Calculated properties

Within r²SCAN, monoclinic MoPt2S4Te2 (C2/m, monoclinic) is found to have an average nearest-neighbor distance at the 6-coordinate Mo site of 2.677 Å.

Within r²SCAN, AcAgTeO6 (P312) is found to have a V/N of 15.0 Å³/atom.

K2NiF4-type barium orthostannate was studied in TASK, where its median optical transition energy E_med equals 10.64 eV.

Within r²SCAN, LaZn2GaAl (Imm2) (at 8 GPa) is found to have a D(E) averaged from about 0.2 eV below to about 0.2 eV above EF of 0.267 states/eV per atom.

Within PBEsol, delafossite AgInO2 (R-3m) is found to have a bulk elastic modulus of 124 GPa.

Mn2CoSn3 (Cmmm) was studied in WC, where its D(E) averaged from about 0.2 eV below to about 0.2 eV above EF equals 0.697 states/eV per atom, its spin polarization near the Fermi level equals -51.79 % and its largest atomic spin magnetic moment equals 2.188 μ_B.

triclinic Ge4Mg4SSe4Te3 (P1, triclinic) was studied in r²SCAN, where its theoretical band gap Eg equals 1.28 eV.

Ba2CdO3 (Pnma) was studied in LDA, where its harmonic average of the effective mass of holes over crystal directions equals 1.939 m_e.

orthorhombic CoIr2Nb (Ama2, orthorhombic) was studied in PET-OMat-S (machine-learned potential), where its V/N equals 14.3 Å³/atom.

Within PBEsol, orthorhombic CdK2SiTe4 (Fmm2, orthorhombic) ((010) in-plane biaxial strain of +1.5%) is found to have a theoretical band gap Eg of 0.62 eV.

Within MACE-MPA-0 (machine-learned potential), monoclinic As4CaCdMn8 (P2/m, monoclinic) (remark: doubtful: it relaxed to a cell whose proportions differ from the given one's by over 8%) is found to have a formation enthalpy of -0.19 eV/atom.

BaMgSbH (P4/nmm) was studied in SCAN+rVV10, where its formation enthalpy equals -0.84 eV/atom.

Within AM05, NaBa2Sr2B3N6 (Fmmm) is found to have a harmonic average of the effective mass of holes over crystal directions of 0.781 m_e.

Within revTPSS, tetragonal Co4Mo3Ni5 (P4/mmm, tetragonal) is found to have a D(E) averaged from about 0.4 eV below to about 0.4 eV above EF of 1.308 states/eV per atom.

Tl2MnSnTe4 (I-42m) was studied in MACE-MPA-0 (machine-learned potential), where its V/N equals 34.3 Å³/atom. Experimentally, Tl2MnSnTe4 (I-42m) has a volume of 31.72 Å³/atom (175 K, diffraction).

ScHfSb (P4/nmm) was studied in r²SCAN, where its V/N equals 22.9 Å³/atom.

hexagonal GeTiZr (P-62m, hexagonal) (at 5 GPa) was studied in PBEsol, where its D(E) averaged from about 0.2 eV below to about 0.2 eV above EF equals 0.642 states/eV per atom.

Within r²SCAN, rhombohedral GeHfMg2O6 (R3, rhombohedral) (+1.2% axial strain in the [0001] direction) is found to have an electron effective mass m* of 0.49 m_e.

NbAu2 (P6/mmm) (-3% biaxial strain in the (11-20) plane) was studied in LDA (remark: doubtful), where its average band velocity magnitude at EF equals 5.605 10⁵ m/s.

tetragonal AlPd7 (I4/mmm, tetragonal) was studied in OFR2, where its theoretical band gap Eg equals 0.00 eV.

cubic Co7In (Fm-3m, cubic) (at 2.5 GPa) was studied in PBEsol, where its unit cell dimension a equals 7.133 Å, its density ρ equals 9.652 g/cc, its ⟨dNN⟩ equals 2.522 Å, its d_min(In–first shell) equals 2.522 Å, its maximum distance from In to its first-shell neighbors equals 2.522 Å and its (V − V0)/V0 equals -1.199 %.

Within TPSS, LiBi (P4/mmm) is found to have a formation enthalpy of -0.41 eV/atom.

Within PBEsol+DMFT, BaCaRh4In2 (P2/m) is found to have a max. long-lived d moment (PM state) of 0.111 μ_B, a largest instantaneous d-shell magnetic moment of 1.131 μ_B and a QP mass enhancement of 1.202.

tetragonal Cu2GdGe2 (I4/mmm, tetragonal) was studied in PET-OMat-S (machine-learned potential), where its wavenumber of the lowest-lying optical phonon at the Brillouin zone centre (negative if imaginary) equals 44.59 cm-1.

Within SevenNet-l3i5 (machine-learned potential), cubic AsCu3 (Pm-3m, cubic) is found to have a polycrystalline longitudinal elastic wave velocity vl of 3.953 km s⁻¹, a transverse sound velocity vt of the polycrystalline aggregate of 1.080 km s⁻¹ and a Debye temperature (elastic) of 155.3 K.

Within vdW-DF-cx, monoclinic Pb4S3Te (C2/c, monoclinic) is found to have a theoretical minimum direct band gap of 0.426 eV.

cubic Au6GeSr2 (Fm-3m, cubic) was studied in r²SCAN, where its formation enthalpy equals -0.53 eV/atom.

Within r2SCAN50, triclinic C26H10N4 (P-1, triclinic) (at 2 GPa) (remark: doubtful: the k-mesh, or the interpolation on it, may be too coarse) is found to have a theoretical band gap Eg of 2.42 eV.

Within PET-OMat-S (machine-learned potential), NiAg2Cu5 (Pmmm) (remark: without LO-TO splitting) is found to have a top zone-centre optical mode of 248 cm-1.

Within vdW-DF2, Mn2Fe3Co3 (R-3m) is found to have a magnetization M of 0.39 μ_B/atom.

Within PET-OMat-S (machine-learned potential), orthorhombic GaGe2Ni8 (Immm, orthorhombic) is found to have an arithmetic mean of the Voigt and Reuss shear moduli of 61.37 GPa, a VRH Young's modulus of 164.2 GPa, a Hill-averaged Poisson ratio of 0.338, a polycrystalline longitudinal elastic wave velocity vl of 5.379 km s⁻¹, a transverse sound velocity vt of the polycrystalline aggregate of 2.660 km s⁻¹ and a Debye temperature (elastic) of 389.2 K.

Within rVV10, cubic carbon diselenide (Pa-3, cubic) (at 0.5 GPa) is found to have a V/N of 27.8 Å³/atom.